Computed values

When WMoS2Se2 in P-6m2 (+1.5% [1-100] uniaxial strain) is calculated with GW (G0W0 from PBE) (remark: doubtful), the computed band gap is 1.03 eV. As measured, WMoS2Se2 (alloy, P63/mmc) has an optical gap of 1.74 eV (nanostructure, UV-Vis absorbance). We ran DFT (LDA) on ilmenite-type LiNbO3 in R-3 and found that its computed band gap is 3.92 eV. In the lab, LiNbO3 (R3c) shows an optical gap of 3.78 eV. We ran DFT (r2SCAN) on Ca2Sc2O5 in Ima2 and found that its computed band gap is 4.24 eV. When Al2SeS in P-6m2 is calculated with GW (G0W0 from PBE), the computed band gap is 2.12 eV.